ZrCo2 (Fd-3m): calculated and measured properties

Lattice constant a: calculated: DFT (LDA) 6.74 Å; DFT-PBEsol 6.799 Å | experiment: 6.951 Å (MgCu2 type (C15))
Bulk modulus: calculated: EAM (force field) 162.4 GPa; DFT-PBEsol 208.3 GPa; SevenNet-0 (machine-learned potential) 166.8 GPa; DFT (r2SCAN) 202.7 GPa | experiment: 153 GPa
Volume: calculated: WC 13.15 Å³/atom; rSCAN 13.33 Å³/atom; DFT-PBE 13.67 Å³/atom; OFR2 13.13 Å³/atom; DFT (r2SCAN) 13.33 Å³/atom; DFT-PBEsol 13.12 Å³/atom; revTPSS 13.18 Å³/atom; MACE-MPA-0 (machine-learned potential) 13.89 Å³/atom; PET-OMat-S (machine-learned potential) 13.68 Å³/atom; optPBE-vdW 13.7 Å³/atom; CHGNet 0.3.0 (machine-learned potential) 13.73 Å³/atom; DFT (LDA) 12.76 Å³/atom; EAM (force field) 13.88 Å³/atom; optB86b-vdW 13.32 Å³/atom | experiment: 13.89 Å³/atom (diffraction)
Density: calculated: DFT-PBEsol 8.824 g/cm³; DFT (LDA) 9.069 g/cm³ | experiment: 8.46 g/cm³
C11: calculated: SevenNet-0 (machine-learned potential) 218.8 GPa; EAM (force field) 228.1 GPa; DFT (r2SCAN) 308 GPa; DFT-PBEsol 315.8 GPa | experiment: 233 GPa
Formation energy: calculated: MACE-MPA-0 (machine-learned potential) -0.312 eV/atom; DFT-PBEsol -0.366 eV/atom | experiment: -107 kJ/mol, or -0.371 eV/atom (formation enthalpy, 298 K, direct synthesis calorimetry)